Formula	Symmetry	System	Method	Remark	Result	experiment
orthorhombic ordered Si₃.₅Ge₀.₅C₃	Imm2	+1.6% uniaxial strain along [001], other dimensions held	DFT-LDA	-	D(E) averaged from about 0.4 eV below to about 0.4 eV above E_F 0.074 states/eV per atom	-
triclinic V₂HgP₄O₁₄	P1̄	-	DFT (r2SCAN)	-	longest V bond length in the first coordination shell 2.089 Å	-
trigonal Al₂GaAsSb₂	P3m1	-	DFT (PBEsol)	-	volume 26.8 Å³ per atom	-
monoclinic Ti₃WSi₂Ge₂	Pm	-3.6% biaxial strain in the (001) plane	rSCAN	doubtful: the average over energy may be far from the value at the Fermi level itself, and can even change the other way	D(E) averaged from about 0.2 eV below to about 0.2 eV above E_F 0.422 states/eV per atom	-
tetragonal barium titanium tantalum oxide Ba₂TiTaO₆	P4/mmm	+0.8% uniaxial strain along [001]	DFT (PBEsol)	-	D(E) averaged from about 0.2 eV below to about 0.2 eV above E_F 0.218 states/eV per atom; strain energy per atom 0.628 meV/atom; stress along the uniaxial loading direction (positive for tension) 2.104 GPa	-
HfO2	Fm-3m	on the lattice of CeO2	vdW-DF-cx+U	-	isotropic Poisson ratio (VRH) 0.280	unstrained HfO2 (phase not stated): Poisson's ratio 0.2
tetragonal cesium scandium tantalum oxide Cs₂ScTa₂O₈	P4/mmm	-	DFT (PBE)	-	calculated bandgap 0.00 eV	-
indium selenide InSe	-	free-standing 2D crystal, +1% biaxial strain in its plane	HSE06@PBE	-	calculated smallest direct gap 2.778 eV	-
cubic Sb	Pm3̄m	-	DFT (PBE)	doubtful	D(E) averaged from about 0.2 eV below to about 0.2 eV above E_F 0.502 states/eV per atom	-
fluorite-type CoSi2	Fm-3m	-1.6% biaxial strain in the (001) plane	vdW-DF2	without LO-TO splitting	highest phonon wavenumber at q = 0 (without LO–TO splitting) 309 cm⁻¹	-
rhombohedral lithium bismuth niobium oxide Li₂BiNbO₆	R3	-	DFT-LDA	doubtful	directionally averaged hole effective mass (harmonic mean) 2.070 m0	-
hexagonal ordered Co₂Ge₀.₅Si₀.₅	P6̄m2	at 6 GPa	DFT (PBEsol)	-	D(E) averaged from about 0.2 eV below to about 0.2 eV above E_F 0.937 states/eV per atom	-
YGaN2	R-3m	-	PW91	-	lowest optical phonon frequency at Γ (imaginary shown as negative) 88.05 cm⁻¹	-
LaMn2Co3	P6/mmm	-	WC	-	D(E) averaged from about 0.2 eV below to about 0.2 eV above E_F 1.107 states/eV per atom; spin polarization ratio near the Fermi energy 14.10 %; largest atomic spin magnetic moment 2.486 μ_B	-
Li2TeO3	Cmm2	-	PBE+D3(BJ)	-	calculated bandgap 2.29 eV	-
MgCdZn2S4	P3m1	+3% uniaxial strain along [0001], other dimensions held	DFT (PBEsol)	-	calculated bandgap 1.46 eV	-
rhombohedral ordered FeGe₀.₂₅Si₀.₇₅	R3	-	DFT (PBE)	-	unit-cell edge length a 6.368 Å; unit-cell edge length c 7.872 Å; density 6.853 g/cm³; average nearest-neighbour interatomic distance 2.304 Å; shortest bond length from Si to its first coordination sphere 2.292 Å; longest Si bond length in the first coordination shell 2.823 Å	-
Li7TaSe6	R3	-	DFT-LDA	-	volume 18.7 Å³ per atom	-
InGaAl2N4	P-42m	at 7.5 GPa	optB86b-vdW	without LO-TO splitting	highest phonon wavenumber at q = 0 (without LO–TO splitting) 696 cm⁻¹	-
monoclinic tungsten vanadium silicide W₃VSi₈	P2/m	-	DFT (PBEsol)	-	formation energy -0.47 eV per atom	-
zinc blende MnN	F4̄3m	-2% biaxial strain in the (110) plane	DFT (r2SCAN)	without LO-TO splitting	highest phonon wavenumber at q = 0 (without LO–TO splitting) 602 cm⁻¹	-
tetragonal tantalum cobalt silicide Ta₃Co₅Si₂	P4/mbm	-	DFT (PBE)	-	unit-cell edge length a 8.684 Å; unit-cell edge length c 3.445 Å	-
PbCl2-type BaBr₂	-	-	PBEsol+D3	-	volume 32.5 Å³ per atom	volume 33.90 Å³/atom (diffraction)
rhombohedral Pd-Pt compound PdPt	R3̄m	on the lattice of PdNi	DFT-LDA	-	average nearest-neighbour interatomic distance 2.560 Å; average distance from the Pt site to its 12 nearest neighbors 2.593 Å	-
monoclinic Ag-Ni-Al compound AgNi₂Al₃	P2/m	-	DFT-LDA	-	volume 12.8 Å³ per atom	-
hexagonal Ti₂Pb₂P₃Cl₃	P6̄m2	at 1 GPa	DFT (r2SCAN)	-	D(E) averaged from about 0.2 eV below to about 0.2 eV above E_F 0.309 states/eV per atom	-
monoclinic sodium iron oxide NaFeO₂	C2/m	+2% biaxial strain in the (001) plane, other dimensions held	AM05	-	net spin moment 0.00 Bohr magnetons per atom	unstrained NaFeO2 (R-3m): saturation moment per atom 1.25 μB (in a saturating field, pulsed-field magnetization to 25 T)
rhombohedral Pd-Cu-Sn compound Pd₃Cu₃Sn₂	R3̄m	-	DFT (PBE)	-	density 9.989 g/cm³; average nearest-neighbour interatomic distance 2.682 Å; unit-cell edge length a 4.417 Å; unit-cell edge length c 22.06 Å; average distance from the Pd site to its 8 nearest neighbors 2.748 Å	-
monoclinic AlIn₂P₂As	Cm	+2% uniaxial strain along [010], other dimensions held	DFT (PBEsol)	-	strain energy per atom 3.573 meV/atom; stress along the uniaxial loading direction (positive for tension) 2.337 GPa	-
cubic ordered Ga₀.₂₅Al₀.₇₅N	P4̄3m	at 8 GPa	hybrid DFT (HSE06)	-	calculated bandgap 4.68 eV	Ga0.25Al0.75N (alloy, wurtzite, P63mc): band gap 5.25 eV (film, 300 K, deep-UV photoluminescence)
tetragonal tin titanium sulfide SnTiS₄	P4̄m2	-	PET-OMat-S (machine-learned potential)	-	formation energy -0.57 eV per atom	-
rhombohedral AgSbTi₂O₆	R3	-2.25% biaxial strain in the (0001) plane	DFT (PBE)	-	directionally averaged hole effective mass (harmonic mean) 1.486 m0; strain energy per atom 9.757 meV/atom; average in-plane stress (tensile positive) -4.962 GPa	-